CoHf$_{2}$V$_{3}$ [R$\bar{3}$m] was studied in MACE-MPA-0 (machine-learned potential), where its incompressibility equals 154 GPa. Within r²SCAN, CdMg3S2Te2 [Pm] is found to have an average volume per atom of 28.4 Å3/atom. NaLuO2 [P63/mmc] (-1% uniaxial strain along [1-100]) was studied in LDA, where its calculated E$_{gap}$ equals 3.37 eV. dicalcium stannate (Ca$_{2}$SnO$_{4}$) [Pbam] was studied in r2SCAN+rVV10, where its average volume per atom equals 12.9 Å3/atom. In the lab, it shows a volume of 13.02 Å³/atom (diffraction). strontium tin oxide (SrSnO$_{3}$) [Imma] (shear strain of +2.25% between the [001] and [100] directions) was studied in rigid-ion Morse (force field) (remark: doubtful), where its E$_{strain}$ equals 0.888 meV per atom and its shear stress equals 1.285 GPa. Within optB86b-vdW, ordered In$_{0.5}$Al$_{0.5}$Se$_{0.25}$Te$_{0.75}$ [P3m1] is found to have a calculated E$_{gap}$ of 0.32 eV. Within r²SCAN, Ga$_{5}$P$_{3}$Se$_{3}$ [Pmm2] is found to have an average volume per atom of 22.4 Å3/atom. Br$_{6}$CaInMgNa [R3] was studied in GGA-PBEsol, where its ε$_{s}$ equals 10.5. Within GGA-PBEsol, Hf$_{2}$In$_{3}$NbTi$_{6}$ [Cmmm] is found to have a N(E) within ~0.4 eV of E$_{F}$ of 1.261 states/eV per atom, an ω$_{max}$(Γ) of the simulation cell of 245.6 cm⁻¹ and an excess enthalpy over a mechanical mixture of P4/mmm Ti$_{2}$NbIn and P4/mmm Ti$_{2}$HfIn of 3.956 meV per atom. Within EV93, Mg$_{6}$S$_{5}$Te [Pm] is found to have a mean clamped-ion dielectric constant of 3.985 and a zero-frequency electronic refractive index (directional average) of 1.996. CuPt$_{3}$Ti$_{4}$ [Pmmm] was studied in EAM (force field), where its shear modulus (VRH average) equals 40.20 GPa, its E$_{VRH}$ equals 110.9 GPa, its Poisson's ratio ν$_{H}$ in the Hill approximation equals 0.379, its longitudinal wave speed c$_{L}$ in a polycrystal equals 4.298 km s⁻¹, its polycrystalline shear wave velocity equals 1.899 km s⁻¹ and its Debye temperature from elastic constants equals 255.2 K. Be2Cd2STe3 [P-4m2] was studied in LDA, where its electron effective mass equals 0.11 m_e.